PBEsol run on zinc-blende AlP, 6 GPa finished: lattice constant a = 5.358 Å, density = 2.503 g/cm³, mean distance to the nearest neighbour = 2.320 Å, shortest distance from Al to its first shell of neighbours = 2.320 Å, longest distance from Al to its first shell of neighbours = 2.320 Å, change in volume = -5.910 %; vs measured: AlP (cubic, F-43m) at ambient pressure: a = 5.46 Å, density = 2.4 g/cm³ (300 K)
PBEsol run on LiCu2Ge (Fm-3m, no. 225) finished: lattice constant a = 5.812 Å, density = 6.992 g/cm³, mean distance to the nearest neighbour = 2.517 Å; vs measured: a = 5.892 Å (diffraction)
PBEsol run on rutile-type RhO2, (110)-plane biaxial strain: -3% finished: lattice constant a = 4.440 Å, lattice constant c = 2.986 Å, density = 7.619 g/cm³, mean distance to the nearest neighbour = 1.905 Å, shortest distance from Rh to its first shell of neighbours = 1.872 Å, longest distance from Rh to its first shell of neighbours = 1.955 Å; vs measured: unstrained RhO2 (rutile, P42/mnm): a = 4.489, c = 3.09 Å; unstrained RhO2 (tetragonal, P42/mnm): density = 7.2 g/cm³ (298 K)
PBEsol run on B11 TiCu, (110)-plane biaxial strain: -2.4% finished: lattice constant a = 3.068 Å, lattice constant c = 5.695 Å, density = 6.910 g/cm³, mean distance to the nearest neighbour = 2.505 Å, shortest distance from Ti to its first shell of neighbours = 2.540 Å, longest distance from Ti to its first shell of neighbours = 3.068 Å; vs measured: unstrained TiCu (amorphous): density = 6.25 g/cm³; unstrained TiCu (B11, P4/nmm): a = 3.108 Å
r²SCAN run on ordered Si0.5Ge0.5 (P-3m1, no. 164) finished: lattice constant a = 3.907 Å, lattice constant c = 6.460 Å, density = 3.917 g/cm³, mean distance to the nearest neighbour = 2.396 Å, shortest distance from Ge to its first shell of neighbours = 2.413 Å, longest distance from Ge to its first shell of neighbours = 2.420 Å
r²SCAN run on LiAsF6 (R-3, no. 148) (remark: doubtful: two programs disagree under PBEsol) finished: lattice constant a = 4.887 Å; vs measured: a = 5.016, c = 13.028 Å (powder XRD)
PBEsol run on Föppl-structure LiO, 4.5 GPa finished: lattice constant a = 3.073 Å, lattice constant c = 7.425 Å, density = 2.510 g/cm³, mean distance to the nearest neighbour = 1.767 Å, shortest distance from Li to its first shell of neighbours = 1.931 Å, longest distance from Li to its first shell of neighbours = 2.084 Å; vs measured: LiO (P63/mmc) at ambient pressure: density = 2.36 g/cm³ (given as specific gravity); LiO (P63/mmc) at ambient pressure: a = 3.164, c = 7.724 Å (diffraction)
PBEsol run on LiYSe2 (R-3m) finished: lattice constant a = 4.012 Å, lattice constant c = 19.16 Å, density = 4.736 g/cm³, mean distance to the nearest neighbour = 2.803 Å